Ca2CuF2O2 in I4/mmm; r²SCAN; D_calc 3.995 g/cm^3; nearest-neighbor distance averaged over all atoms 2.090 Å; lattice parameter a 3.772 Å; lattice parameter c 12.48 Å; ⟨dNN⟩ (Ca site, 9-fold coordination) 2.585 Å
Al3BSb4 in P-4m2; PBEsol; volume 26.3 Å3/atom
Li2MgSSe3Si in P1; B3LYP; calculated Eg^dir 4.307 eV
intermetallic Ti3Ni in P4/mmm; PBEsol (remark: doubtful); electron-phonon coupling constant λ 0.540
ordered Sn0.5Ge0.5O2 in I-4m2, at p = 20 GPa; PBEsol (remark: without LO-TO splitting); highest optical phonon frequency at Γ 901 1/cm
cesium rubidium cadmium fluoride Cs2RbCdF6 in C2/m; r²SCAN (remark: without LO-TO splitting); highest optical phonon frequency at Γ 412 1/cm
intermetallic Au3Rh in Pm-3m; PBEsol (remark: without LO-TO splitting); highest optical phonon frequency at Γ 182 1/cm
magnesium sulfide MgS in P42/mnm, at p = 6 GPa; PBEsol; volume 16.3 Å3/atom [experiment: MgS (Fm-3m) at ambient pressure: volume = 17.61 Å³/atom (diffraction)]
intermetallic Sr2Cu2In in Immm; rev-vdW-DF2; E_form -0.23 eV/atom
L21 InPd2Zr; HSE06; softest optical mode frequency at q = 0 (negative if unstable) 72.44 1/cm
hafnium vanadium phosphide HfVP in P-62m; HISS; calculated band gap 0.00 eV
calcium tin oxide Ca6SnO8 in Fm-3m; r²SCAN; D_calc 3.748 g/cm^3; nearest-neighbor distance averaged over all atoms 2.251 Å; lattice parameter a 9.522 Å; ⟨dNN⟩ (Ca site, 6-fold coordination) 2.391 Å
zinc indium selenide ZnIn2Se4 in P-42m, (001) biaxial strain, ε = +2%; optB88-vdW+U; volume 28.0 Å3/atom [experiment: unstrained ZnIn2Se4 (I-4): volume = 26.60 Å³/atom (diffraction)]
bismuth gallium telluride BiGaTe3 in Cmc21; DD-PBE0; calculated band gap 1.28 eV
Ga4N2PSb in R3m; PET-OMAD-S (machine-learned potential) (remark: doubtful: the cells may differ in a second way, such as a distortion that only some of them made, so their differences needn't come from the stated change; without LO-TO splitting); highest optical phonon frequency at Γ 661 1/cm
sodium iron bromide Na2FeBr4 in Cmmm; HSE06; volume 29.0 Å3/atom
AuGe4Ni4PdRh2 in I4mm, (001) biaxial strain, ε = +0.8%; HSE06; calculated band gap 0.00 eV
Al4BP5 in I-4m2; r²SCAN (remark: without LO-TO splitting); highest optical phonon frequency at Γ 631 1/cm
intermetallic TiMoIr3Co3 in P-4m2; SevenNet-0 (machine-learned potential); Voigt–Reuss–Hill shear modulus 52.46 GPa; VRH-averaged elastic modulus E 146.2 GPa; elastic constant C11 261.3 GPa; elastic constant C12 206.3 GPa; elastic constant C13 215.1 GPa; elastic constant C33 271.1 GPa
AlGaSTe2 in Cc; r²SCAN; average nearest-neighbor distance for aluminum atoms 2.199 Å
ordered InSb0.25P0.75 in P-43m; HSE06 (remark: doubtful: it includes the strain energy of another functional's geometry); formation energy referenced to the F-43m phases of InP and InSb 47.00 meV atom⁻¹
Bi4Rh4SSe3 in R3; HISS+SOC; calculated Eg^dir 1.218 eV
cesium sodium zinc fluoride Cs2NaZnF6 in Fm-3m, at p = 16 GPa; SevenNet-l3i5 (machine-learned potential); volume 13.4 Å3/atom
Br5GaH2 in P1; HSE06+D3(BJ); calculated Eg^dir 4.700 eV; hole effective mass (harmonic mean over directions) 1.322 m_0; Voigt–Reuss–Hill shear modulus 5.09 GPa; VRH-averaged elastic modulus E 12.33 GPa; Hill-averaged Poisson ratio 0.211
intermetallic Rh3PtGa2 in P2/m; HSE06; near-Fermi-level density of states (DOS, window half-width ≈ 0.2 eV) 0.475 states/eV per atom
magnesium zinc tin arsenide MgZnSn2As4 in I-4; HSE06; calculated band gap 0.94 eV
layered LiCoO2 in R-3m, +3.6% uniaxial strain along [1-100]; SCAN+rVV10; calculated band gap 2.16 eV
ZrPbO4 in I41md; LDA; hole effective mass (harmonic mean over directions) 1.803 m_0
LiNOZr in P-6m2; WC; hole effective mass (harmonic mean over directions) 1.253 m_0
Be2Mg2Se3Te in R3m, uniaxial [1-100] strain of +2%, laterally clamped; r²SCAN; calculated Eg^dir 1.680 eV
Hg4Mg2SSe5 in Cm, (100) biaxial strain, ε = -0.75%; SevenNet-l3i5 (machine-learned potential) (remark: without LO-TO splitting); highest optical phonon frequency at Γ 316 1/cm
BaRh3B2 in P6/mmm, +1% biaxial strain in the (0001) plane; SevenNet-0 (machine-learned potential) (remark: without LO-TO splitting); highest optical phonon frequency at Γ 441 1/cm